Benchmark for CaB2C2 (I4/mcm)

Lattice constant c: calculated: HSE 7.422 Å; GGA-PBE 7.44 Å; r²SCAN 7.392 Å | experiment: 7.415 Å (X-ray powder diffraction)
Lattice constant a: calculated: r²SCAN 5.346 Å; HSE 5.336 Å; GGA-PBE 5.365 Å | experiment: 5.373 Å (X-ray powder diffraction)